compound  space group  case  experiment  functional  remark  result
monoclinic GeSnO4  No. 14  (001) slab, 5.1 Å film  -  HSE06@PBE  -  EA 6.1 eV
Ga2NAs  R3m  -  -  PBEsol  -  cell parameter a 3.576 Å; lattice parameter c 18.06 Å
monoclinic ZnMg4O5  No. 12  (100) slab, 12.9 Å film  -  PBEsol  -  valence band maximum below the vacuum level 4.3 eV
tetragonal Ga2In2AlP5  No. 119  -  -  r2SCAN+rVV10  -  volume per atom 22 Å^3/atom
orthorhombic AlGa2AsSb2  No. 44  -  -  SCAN  -  calculated direct band gap 0.146 eV
AlN  -  -  band gap = 6.2 eV (wurtzite, 300 K, direct)  LDA  -  calculated largest spacing between adjacent energy levels near the Fermi level 4.369 eV; calculated ε(lowest unoccupied) − ε(highest occupied) 4.369 eV
trigonal Si3CGe2  No. 156  (11-20) slab, 7.3 Å film  -  AM05  -  mean density of states in a window of roughly ±0.2 eV centred on E_F 0.226 states/eV per atom
TaWSe2Te2  P-6m2  V substituting for W, 1 in 4  -  rev-vdW-DF2  -  ΔE_sub -0.5 eV
In2TeS  -  two-dimensional structure  -  HSE06  -  calculated energy band gap 2.3 eV
trigonal MoSnSrO6  No. 149  neutral native Sn interstitial, 27-atom cell  -  PBEsol  -  displacement d_max of the most displaced host atom 2.621 Å
hcp Os  -  -  volume = 13.98 Å³/atom (diffraction)  r²SCAN  -  volume per atom 14 Å^3/atom
TiWC  P3m1  -  -  PBE  -  volume per atom 13 Å^3/atom
Lu4AlGa3O12  R3  -  -  PBE+D3(BJ)  doubtful: it includes the strain energy of another functional's geometry  excess enthalpy over a mechanical mixture of R32 LuAlO3 and R32 LuGaO3 -0.243 meV atom⁻¹
rhombohedral Al3GaCdZnO8  No. 160  neutral O vacancy (next to 3 Al and 1 Zn), 28-atom cell, from the pure elements  -  SevenNet-0 (machine-learned potential)  -  ΔE_f 6.6 eV
orthorhombic AlCuTi2  No. 47  (110) slab, 4.7 Å film  -  PBEsol  -  calculated energy band gap 0.0 eV
rhombohedral BaAlBTiO6  No. 146  -  -  LDA  doubtful: it includes the strain energy of another functional's geometry  excess enthalpy over a mechanical mixture of R-3 BaB2TiO6 and R-3 BaAl2TiO6 75.37 meV atom⁻¹
In3La3TlGa2  P3  -  -  PBE  -  mean density of states in a window of roughly ±0.4 eV centred on E_F 0.636 states/eV per atom
LuInAsCl  -  sheet  -  HSE06+D4  doubtful  valence band maximum below the vacuum level 5.2 eV
monoclinic Mo2S3Se  No. 8  two-dimensional structure, 1 layer  -  rev-vdW-DF2  doubtful  EA 4.5 eV
hexagonal CuCo  No. 187  (11-20) slab, 6.1 Å film  -  MACE-MPA-0 (machine-learned potential)  -  surface energy γ 1.8 J m⁻²
NaLiSe  F-43m  (110) surface, 13.8 Å film  -  PBE  doubtful: the cells may differ in a second way, such as a distortion that only some of them made, so their differences needn't come from the stated change  EA 2.1 eV
orthorhombic PtSi  -  (100) slab, 8.5 Å film  -  RPBE  doubtful: it includes the strain energy of another functional's geometry  surface energy γ 1.4 J m⁻²
normal spinel Al2MgO4  -  -  formation enthalpy = -2299.3 kJ/mol (spinel, 298 K)  r²SCAN  doubtful: it includes the strain energy of another functional's geometry  formation energy from the elements -3.3 eV atom⁻¹
rock-salt ZrN  -  neutral H interstitial defect, 32-atom cell, Zr-rich  -  SevenNet-l3i5 (machine-learned potential)  -  ΔE_f 1.2 eV
rhombohedral Co3FeZr2  No. 166  Na substituting for Zr, 12.5% Na  -  PBEsol  -  mean density of states in a window of roughly ±0.4 eV centred on E_F 1.147 states/eV per atom; spin polarization P close to the Fermi level -26.81 %; total spin magnetic moment of the cell 14.08 Bohr magnetons; largest atomic spin magnetic moment 2.080 Bohr magnetons
rhombohedral Ga3In2As5  No. 160  (11-20) slab, 8.2 Å film  -  PET-OMAD-S (machine-learned potential)  -  surface energy γ 0.5 J m⁻²
cubic Pb4TeS3  No. 221  -  -  PET-OMat-S (machine-learned potential)  -  formation energy from the elements -0.5 eV atom⁻¹
SnSiO4  Cmmm  (010) surface, 9.7 Å film  -  PBEsol  -  surface energy γ 1.4 J m⁻²
tetragonal RuWN  No. 129  -  -  PBE+rVV10L  -  mean density of states in a window of roughly ±0.2 eV centred on E_F 0.722 states/eV per atom
orthorhombic Bi2InTl  No. 51  -  -  PBEsol  -  cell parameter a 4.826 Å; cell length b 5.043 Å; lattice parameter c 9.616 Å; ρ 10.46 g/cc; average nearest-neighbor distance ⟨d_NN⟩ 3.387 Å; shortest interatomic distance 3.367 Å
Cu2InGaO4  P-3m1  (11-20) surface, 6.3 Å film  -  LDA  -  calculated direct band gap 0.482 eV
FeNi  -  (001)-oriented slab, about 9 Å thick ({110} on the underlying cubic axes), with Mn for the outermost Fe  -  PBE  -  average nearest-neighbor distance ⟨d_NN⟩ 2.463 Å; z_max − z_min of the atomic positions 7.790 Å; nearest-neighbour distance from a substitution site to the rest of the slab 2.530 Å